DFT results

When Ba5NiBi2 in Pbam is calculated with DFT-r2SCAN, the computed band gap is 0.0 eV.
We ran DFT-HSE06 on Ag$_2$BeSnS$_4$ in No. 82 and found that its computed band gap is 2.1 eV.
We ran r²SCAN+rVV10 on BeGaAsTe in No. 31 and found that its computed band gap is 1.8 eV.
When Hg$_2$TeSe in No. 160 is calculated with r²SCAN+rVV10, the computed band gap is 0.0 eV.
When monoclinic double perovskite strontium gadolinium tantalate is calculated with r²SCAN+rVV10, the computed band gap is 4.1 eV.
We ran DFT-HSE06 on Pb$_3$NdAlTi$_3$O$_{12}$ in No. 161 (remark: 4f levels left out) and found that its computed band gap is 2.9 eV.
When BaHfSeS2 in Pnma is calculated with DFT-HSE06, the computed band gap is 1.8 eV.
When TiTa$_3$O$_6$ in No. 148 is calculated with DFT-r2SCAN, the computed band gap is 0.7 eV.
We ran DFT-HSE06 on α-stannous tungstate and found that its computed band gap is 1.9 eV. Experimentally, it has a band gap of 1.7 eV (α (orthorhombic), indirect, approximate).
When CuMn$_{14}$S$_{14}$I in No. 82 is calculated with DFT-HSE06, the computed band gap is 3.0 eV.
We ran r²SCAN+rVV10 on Zr$_3$Pb$_2$C$_2$ in No. 166 and found that its computed band gap is 0.0 eV.
When KScTe$_2$ in No. 166 is calculated with DFT-HSE06, the computed band gap is 1.6 eV.
When Ag$_2$In$_8$As$_7$Te$_3$ in No. 5 is calculated with DFT-r2SCAN, the computed band gap is 0.0 eV.
We ran HSE06+D3 on chalcopyrite copper aluminum sulfide and found that its computed band gap is 3.1 eV. In the lab, it shows a band gap of 3.5 eV (optical absorption and thermoreflectance).
When BiInF$_8$ in No. 87 is calculated with HSE06+D3, the computed band gap is 3.7 eV.
When MgIn$_4$Te$_4$ in No. 166 is calculated with r²SCAN+rVV10, the computed band gap is 0.0 eV.
We ran DD-RSH-CAM with spin-orbit coupling on Ba3AlHO4 in Pnma and found that its computed band gap is 6.4 eV.
When K4Mg3AlTe4SCl3 in P1 is calculated with DFT-r2SCAN, the computed band gap is 3.3 eV.
When Ag$_8$Zn$_{15}$Al$_8$Sn$_2$Te$_{31}$ in No. 1 is calculated with HSEsol, the computed band gap is 0.4 eV.
We ran DFT-r2SCAN on Sc$_6$(CN$_2$)$_3$N$_4$ in No. 166 and found that its computed band gap is 0.6 eV.
When ZrNi$_4$Zn in No. 216 is calculated with DFT-r2SCAN, the computed band gap is 0.0 eV.
We ran DFT-HSE06 on BaHf3V8O24 in P-1 and found that its computed band gap is 2.6 eV.
When Zn$_4$NiS$_5$ in No. 82 is calculated with DFT-HSE06, the computed band gap is 2.1 eV.
We ran DFT-HSE06 on CsSn$_2$Nb$_3$O$_{10}$ in No. 26 and found that its computed band gap is 2.2 eV.
We ran DFT-r2SCAN on Ac$_4$GeSe$_3$ in No. 139 and found that its computed band gap is 0.0 eV.
When MgGaSbTe in No. 160 is calculated with DFT-HSE06, the computed band gap is 1.1 eV.
We ran DFT-HSE06 on FeSi-type osmium monosilicide in No. 198 and found that its computed band gap is 1.1 eV. In the lab, OsSi (P213) shows a band gap of 0.34 eV (cubic).
When Si$_2$BAs in No. 122 is calculated with DFT-HSE06, the computed band gap is 0.6 eV.
When HgSnF6 in R-3 is calculated with evGW0, the computed band gap is 6.6 eV.
When B$_6$AsN$_4$ in No. 143 is calculated with DFT-HSE06, the computed band gap is 0.0 eV.
When LiCu$_3$Cd$_6$Ga$_4$S$_{14}$ in No. 5 is calculated with DFT-HSE06, the computed band gap is 1.6 eV.
We ran DFT-HSE06 on Na2LiAs in P63/mmc and found that its computed band gap is 1.1 eV.